Computed values

As measured, NiPbF6 (R-3) has a volume of 13.71 Å³/atom (diffraction). PBEsol predicts that NiPbF<sub>6</sub> [#148] has a volume of 13 Å³ per atom.
N12 gives Sc<sub>5</sub>Co<sub>4</sub>Pd [#123] (-3% biaxial strain in the (001) plane, other dimensions held) (remark: doubtful) an energy relative to the unstrained cell of 26.88 meV/atom.
PBEsol predicts that CrVCo<sub>4</sub>Al<sub>2</sub> [#166] has a formation energy of -0.3 eV per atom.
PBEsol predicts that VNi<sub>3</sub>Se<sub>4</sub> [#215] has a density of states within about 0.4 eV of the Fermi level of 0.859 states/eV per atom.